Simulation summary

At the r2SCAN level, hexagonal tripotassium bismuthide (space group P6₃/mmc) shows a volume per atom of 45.4 Å3/atom. Experimentally, it has a volume of 45.17 Å³/atom (diffraction).
According to BLYP, Nb4VC5 (space group R-3m) (-1% biaxial strain in the (11-20) plane) has a DOS within ~0.2 eV of EF of 0.428 states/eV per atom.
According to rev-vdW-DF2, Nb5N6 (space group P63/mcm) (remark: doubtful: it includes the strain energy of another functional's geometry) has a formation energy per atom of -1.26 eV/atom.
According to PBE+D3(BJ), NbMoS₄ (space group P6̄m2) has a volume per atom of 17.9 Å3/atom.